Computed values

According to r2SCAN, chalcopyrite AgAlS$_2$ (#122) has an average linear thermal expansivity at room temperature of 6.7 10⁻⁶/K, a mean α$_L$ (300–1000 K) of 7.6 10⁻⁶/K, an α$_L$ (full QHA, 300 K) of 6.9 10⁻⁶/K, an average Gruneisen parameter at room temperature of 0.81, a thermal pressure slope α$_V$·K$_T$ at room temperature of 1.4 MPa/K and a ZPE-induced relative change in equilibrium volume of 0.53 % of volume.
At the r2SCAN level, hexagonal YSi$_2$ shows an average linear thermal expansivity at room temperature of 22.0 10⁻⁶/K, an α$_L$ (full QHA, 300 K) of 30.0 10⁻⁶/K, an electronic component α$_e$ of the coefficient of thermal expansion of 0.1 10⁻⁶/K, an average Gruneisen parameter at room temperature of 2.90, a thermal pressure slope α$_V$·K$_T$ at room temperature of 5.8 MPa/K and a ZPE-induced relative change in equilibrium volume of 0.79 % of volume. Measurements on YSi2 (phase not stated) find a linear thermal expansion coefficient of 7.8 10⁻⁶/K.
At the r2SCAN level, Fe$_{13}$Ge$_3$ (#221) shows an average linear thermal expansivity at room temperature of 12.6 10⁻⁶/K, a mean α$_L$ (300–1000 K) of 13.1 10⁻⁶/K, an α$_L$ (full QHA, 300 K) of 13.3 10⁻⁶/K, an electronic component α$_e$ of the coefficient of thermal expansion of -0.2 10⁻⁶/K, an average Gruneisen parameter at room temperature of 1.78 and a thermal pressure slope α$_V$·K$_T$ at room temperature of 5.7 MPa/K.
According to r2SCAN+rVV10, alpha-PbO (P4/nmm) has an average linear thermal expansivity at room temperature of 15.8 10⁻⁶/K, an average Gruneisen parameter at room temperature of 0.57, a thermal pressure slope α$_V$·K$_T$ at room temperature of 1.1 MPa/K, a ZPE-induced relative change in equilibrium volume of 0.42 % of volume, a mean atomic volume V$_{at}$ (T = 300 K) of 20.15 A^3/atom and a mass density at room temperature of 9.20 g/cm3. In experiments on it, the volume is 19.83 Å³/atom (295 K, diffraction) and the density is 9.34 g/cm³ (red, tetragonal (litharge), 303 K).
According to r2SCAN, A15 Zr$_3$Au has an average linear thermal expansivity at room temperature of 8.8 10⁻⁶/K, a mean α$_L$ (300–1000 K) of 9.1 10⁻⁶/K, an α$_L$ (full QHA, 300 K) of 9.2 10⁻⁶/K, an electronic component α$_e$ of the coefficient of thermal expansion of 0.1 10⁻⁶/K, an average Gruneisen parameter at room temperature of 1.65 and a thermal pressure slope α$_V$·K$_T$ at room temperature of 3.2 MPa/K.
According to r2SCAN+U, Mg2Mn(PO4)2 (P21/c) has an average linear thermal expansivity at room temperature of 6.9 10⁻⁶/K, a mean α$_L$ (300–1000 K) of 8.5 10⁻⁶/K, an α$_L$ (full QHA, 300 K) of 7.1 10⁻⁶/K, an average Gruneisen parameter at room temperature of 0.66, a thermal pressure slope α$_V$·K$_T$ at room temperature of 1.4 MPa/K and a ZPE-induced relative change in equilibrium volume of 0.85 % of volume.
At the r2SCAN+rVV10 level, AgCd2InS4 (I-42m) shows an average linear thermal expansivity at room temperature of 3.1 10⁻⁶/K, a mean α$_L$ (300–1000 K) of 3.8 10⁻⁶/K, an α$_L$ (full QHA, 300 K) of 3.2 10⁻⁶/K, an average Gruneisen parameter at room temperature of 0.37, a thermal pressure slope α$_V$·K$_T$ at room temperature of 0.58 MPa/K and a ZPE-induced relative change in equilibrium volume of 0.42 % of volume.
At the r2SCAN level, rock salt CaS (#225) shows an average linear thermal expansivity at room temperature of 13.2 10⁻⁶/K, a mean α$_L$ (300–1000 K) of 14.0 10⁻⁶/K, an α$_L$ (full QHA, 300 K) of 14.0 10⁻⁶/K, an average Gruneisen parameter at room temperature of 1.45, a thermal pressure slope α$_V$·K$_T$ at room temperature of 2.4 MPa/K and a ZPE-induced relative change in equilibrium volume of 0.65 % of volume. Experimentally, it has a linear thermal expansion coefficient of 17 10⁻⁶/K (rock salt, 298 K).
At the r2SCAN level, pyrite-type PtP$_2$ shows an average linear thermal expansivity at room temperature of 5.2 10⁻⁶/K, a mean α$_L$ (300–1000 K) of 6.0 10⁻⁶/K, an α$_L$ (full QHA, 300 K) of 5.3 10⁻⁶/K, an average Gruneisen parameter at room temperature of 1.35, a thermal pressure slope α$_V$·K$_T$ at room temperature of 2.9 MPa/K and a ZPE-induced relative change in equilibrium volume of 0.42 % of volume.
At the r2SCAN+U level, CaMoO$_3$ (#14) shows an average linear thermal expansivity at room temperature of 7.6 10⁻⁶/K, a mean α$_L$ (300–1000 K) of 8.9 10⁻⁶/K, an α$_L$ (full QHA, 300 K) of 7.9 10⁻⁶/K, an average Gruneisen parameter at room temperature of 1.47, a thermal pressure slope α$_V$·K$_T$ at room temperature of 4.0 MPa/K and a ZPE-induced relative change in equilibrium volume of 0.69 % of volume. In experiments on CaMoO3 (perovskite, Pnma), the linear thermal expansion coefficient is 11 10⁻⁶/K (300 to 1273 K, oxygen-deficient, in air, N2 or H2).
At the r2SCAN level, Ti$_3$SiC$_2$ (#194) shows an average linear thermal expansivity at room temperature of 7.1 10⁻⁶/K, a mean α$_L$ (300–1000 K) of 8.5 10⁻⁶/K, an α$_L$ (full QHA, 300 K) of 7.3 10⁻⁶/K, an average Gruneisen parameter at room temperature of 1.55, a thermal pressure slope α$_V$·K$_T$ at room temperature of 4.0 MPa/K and a ZPE-induced relative change in equilibrium volume of 0.69 % of volume. When it is measured, the linear thermal expansion coefficient is 9 10⁻⁶/K.
According to r2SCAN, L12 Fe$_3$Ge has an average linear thermal expansivity at room temperature of 11.7 10⁻⁶/K, a mean α$_L$ (300–1000 K) of 12.3 10⁻⁶/K, an α$_L$ (full QHA, 300 K) of 12.4 10⁻⁶/K, an electronic component α$_e$ of the coefficient of thermal expansion of -0.1 10⁻⁶/K, an average Gruneisen parameter at room temperature of 1.74 and a thermal pressure slope α$_V$·K$_T$ at room temperature of 5.5 MPa/K.
At the r2SCAN level, Y$_2$MgCu$_2$ (#127) shows an average linear thermal expansivity at room temperature of 13.7 10⁻⁶/K, an α$_L$ (full QHA, 300 K) of 14.5 10⁻⁶/K, an electronic component α$_e$ of the coefficient of thermal expansion of 0.3 10⁻⁶/K, an average Gruneisen parameter at room temperature of 1.39, a thermal pressure slope α$_V$·K$_T$ at room temperature of 2.6 MPa/K and a ZPE-induced relative change in equilibrium volume of 0.43 % of volume.
At the r2SCAN level, Mg4IrPdSi2 (P-6m2) shows an average linear thermal expansivity at room temperature of 11.5 10⁻⁶/K, a mean α$_L$ (300–1000 K) of 12.4 10⁻⁶/K, an α$_L$ (full QHA, 300 K) of 12.2 10⁻⁶/K, an average Gruneisen parameter at room temperature of 1.49, a thermal pressure slope α$_V$·K$_T$ at room temperature of 3.3 MPa/K and a ZPE-induced relative change in equilibrium volume of 0.59 % of volume.
According to r2SCAN, marcasite-type RuSb2 (Pnnm) has an average linear thermal expansivity at room temperature of 7.2 10⁻⁶/K, a mean α$_L$ (300–1000 K) of 7.6 10⁻⁶/K, an α$_L$ (full QHA, 300 K) of 7.5 10⁻⁶/K, an average Gruneisen parameter at room temperature of 1.45, a thermal pressure slope α$_V$·K$_T$ at room temperature of 2.6 MPa/K and a ZPE-induced relative change in equilibrium volume of 0.29 % of volume.
At the r2SCAN level, Sr$_7$Zr(BO$_3$)$_6$ (#148) shows an average linear thermal expansivity at room temperature of 7.3 10⁻⁶/K, a mean α$_L$ (300–1000 K) of 8.6 10⁻⁶/K, an α$_L$ (full QHA, 300 K) of 7.3 10⁻⁶/K, an average Gruneisen parameter at room temperature of 0.53, a thermal pressure slope α$_V$·K$_T$ at room temperature of 1.1 MPa/K and a ZPE-induced relative change in equilibrium volume of 0.85 % of volume.
At the r2SCAN level, Ba3Si4 (P42/mnm) shows an average linear thermal expansivity at room temperature of 13.0 10⁻⁶/K, an α$_L$ (full QHA, 300 K) of 13.8 10⁻⁶/K, an electronic component α$_e$ of the coefficient of thermal expansion of -0.3 10⁻⁶/K, an average Gruneisen parameter at room temperature of 1.10, a thermal pressure slope α$_V$·K$_T$ at room temperature of 1.4 MPa/K and a ZPE-induced relative change in equilibrium volume of 0.41 % of volume.
According to r2SCAN, Sc$_4$Ge$_2$O (#139) has an average linear thermal expansivity at room temperature of 13.5 10⁻⁶/K, an average Gruneisen parameter at room temperature of 1.94, a thermal pressure slope α$_V$·K$_T$ at room temperature of 4.1 MPa/K, a ZPE-induced relative change in equilibrium volume of 0.58 % of volume, a mean atomic volume V$_{at}$ (T = 300 K) of 18.39 A^3/atom and a mass density at room temperature of 4.40 g/cm3.
According to r2SCAN, Mn$_2$Co$_{21}$B$_6$ (#225) has an average linear thermal expansivity at room temperature of 12.3 10⁻⁶/K, a mean α$_L$ (300–1000 K) of 13.6 10⁻⁶/K, an α$_L$ (full QHA, 300 K) of 13.2 10⁻⁶/K, an average Gruneisen parameter at room temperature of 1.99, a thermal pressure slope α$_V$·K$_T$ at room temperature of 7.5 MPa/K and a ZPE-induced relative change in equilibrium volume of 0.77 % of volume.
According to r2SCAN, CrFeP (Pnma) has an average linear thermal expansivity at room temperature of 9.0 10⁻⁶/K, a mean α$_L$ (300–1000 K) of 10.2 10⁻⁶/K, an α$_L$ (full QHA, 300 K) of 9.4 10⁻⁶/K, an average Gruneisen parameter at room temperature of 1.58, a thermal pressure slope α$_V$·K$_T$ at room temperature of 4.8 MPa/K and a ZPE-induced relative change in equilibrium volume of 0.67 % of volume.
According to r2SCAN, Ti4ON3 (Pm-3m) has an average linear thermal expansivity at room temperature of 8.0 10⁻⁶/K, a mean α$_L$ (300–1000 K) of 9.7 10⁻⁶/K, an α$_L$ (full QHA, 300 K) of 8.4 10⁻⁶/K, an electronic component α$_e$ of the coefficient of thermal expansion of 0.1 10⁻⁶/K, an average Gruneisen parameter at room temperature of 1.95 and a thermal pressure slope α$_V$·K$_T$ at room temperature of 6.6 MPa/K.
At the r2SCAN level, Ag$_2$CuSbS$_4$ (#121) shows an average linear thermal expansivity at room temperature of 8.1 10⁻⁶/K, a mean α$_L$ (300–1000 K) of 8.9 10⁻⁶/K, an α$_L$ (full QHA, 300 K) of 8.6 10⁻⁶/K, an electronic component α$_e$ of the coefficient of thermal expansion of 0.1 10⁻⁶/K, an average Gruneisen parameter at room temperature of 0.84 and a thermal pressure slope α$_V$·K$_T$ at room temperature of 1.5 MPa/K.
At the r2SCAN level, Sc4Ir7Si6 (Im-3m) shows an average linear thermal expansivity at room temperature of 7.7 10⁻⁶/K, a mean α$_L$ (300–1000 K) of 8.3 10⁻⁶/K, an α$_L$ (full QHA, 300 K) of 8.1 10⁻⁶/K, an average Gruneisen parameter at room temperature of 1.88, a thermal pressure slope α$_V$·K$_T$ at room temperature of 4.6 MPa/K and a ZPE-induced relative change in equilibrium volume of 0.38 % of volume.
According to r2SCAN+rVV10, stannite-type Cu$_2$ZnSiTe$_4$ has an average linear thermal expansivity at room temperature of 9.1 10⁻⁶/K, a mean α$_L$ (300–1000 K) of 9.6 10⁻⁶/K, an α$_L$ (full QHA, 300 K) of 9.6 10⁻⁶/K, an average Gruneisen parameter at room temperature of 1.07, a thermal pressure slope α$_V$·K$_T$ at room temperature of 1.6 MPa/K and a ZPE-induced relative change in equilibrium volume of 0.42 % of volume.